1. InBi2Te4 (R-3m), isolated sheet, layer count 1: rVV10 work function 4.95 eV
2. Ti2Au (I4/mmm), (001) surface, 16.7 Å film: r²SCAN+rVV10 work function 4.26 eV
3. FeCo2Pt5Ni2 (P2/m), (110) facet, 4.6 Å thick film: HSE06 hybrid DFT work function 4.95 eV
4. Sc5SnBi4 (I4/m), (110) facet, 19.8 Å thick film: HSE06 hybrid DFT work function 4.59 eV
5. MnNiSn (P6_3/mmc), (11-20) facet, 6.5 Å thick film: HSE06 hybrid DFT work function 4.50 eV
6. CoNiAs (F-43m), (110) facet, 5.7 Å thick film: HSE03 (remark: doubtful) work function 4.62 eV
7. Cr4InAlC2 (P-6m2), (11-20) facet, 7.2 Å thick film: r2SCAN meta-GGA (remark: doubtful) work function 4.13 eV
8. Y6MnSn2, (10-10) film, about 14 Å thick (on the ordered crystal's own axes), with Ge for the outermost Sn: HSE12 work function 2.69 eV
9. Zr2MoRh (Fm-3m), (110) surface, 9.2 Å film: rev-vdW-DF2 work function 4.39 eV
10. Y3Cu2 (Cmmm), (100) facet, 8.9 Å thick film: DFT (PBEsol) work function 3.24 eV
11. Nb2Co2In (P4/mbm), (100) facet, 14.0 Å thick film: DFT-LDA work function 4.42 eV
12. Pd2Sn4Sb (R-3m), (10-11) facet, 7.7 Å thick film: DFT (PBEsol) work function 4.19 eV
13. ScZr8, (001)-oriented film, approximately 9 Å thick, with Hf on the outermost Sc sites: r2SCAN meta-GGA work function 3.83 eV
14. La3Si2C2 (I4/mmm), (100) facet, 3.8 Å thick film: DFT (PBEsol) work function 2.42 eV
15. AgCu3, (110) film, about 8 Å thick ({100} on the underlying cubic axes), with Pt for the outermost Ag: r2SCAN meta-GGA work function 4.84 eV
16. delafossite CuGaO2 (R-3m), (10-10) surface, 6.0 Å film: vdW-DF2 work function 6.31 eV
17. TiTe2 (P63mc), sheet, 4 layers: DFT-LDA work function 5.11 eV; vs lab value: TiTe2 (1T-CdI2 type, P-3m1): work function 5.5 eV ((001) face, very-low-energy electron diffraction)
18. K3Sb2 (C2/c), (110) surface, 19.3 Å film: vdW-DF-cx work function 1.40 eV
19. Ti2Ta4Nb (P-1), (010) facet, 18.3 Å thick film: r2SCAN meta-GGA work function 4.04 eV
20. Hf2IrSi2 (P4/mbm), (100) facet, 9.3 Å thick film: r²SCAN+SOC work function 4.01 eV
21. Hf2Sn, (001) film, about 14 Å thick, with Zr for the outermost Hf: TM work function 3.76 eV
22. MgLaYAl (F-43m), (110) surface, 5.3 Å film: r2SCAN meta-GGA work function 3.16 eV
23. ScTiN (Pnma), (100) facet, 10.6 Å thick film: DFT-LDA (remark: doubtful: the cells may differ in a second way, such as a distortion that only some of them made, so their differences needn't come from the stated change) work function 3.42 eV
24. LaPdGe2Si (I4mm), (100) facet, 11.1 Å thick film: HSE06 hybrid DFT work function 3.90 eV
25. YScPt (P-62m), (10-10) facet, 18.3 Å thick film: SCAN+rVV10 work function 2.99 eV
26. BaFe2Si2 (I4/mmm), (101) surface, 7.6 Å film: DFT-LDA work function 3.01 eV
27. Ag2Cu3 (R-3m), (10-11) surface, 7.0 Å film: r2SCAN meta-GGA work function 4.29 eV
28. CoNi2, (001) film, about 12 Å thick ({111} on the underlying cubic axes): TASK work function 4.73 eV
29. Pd2AuSn4 (R-3m), (10-11) facet, 11.2 Å thick film: optB88-vdW work function 4.42 eV
30. SrLaPd2As2 (P-3m1), (11-20) surface, 8.6 Å film: DFT (PBEsol) work function 3.98 eV
31. Zr2Al3, (110)-oriented film, approx. thickness: 9 Å, orientation: {210} (parent cubic basis): DFT (PBEsol) work function 3.71 eV
32. Au2In (I4/mcm), (101) facet, 9.1 Å thick film: DFT-LDA work function 4.71 eV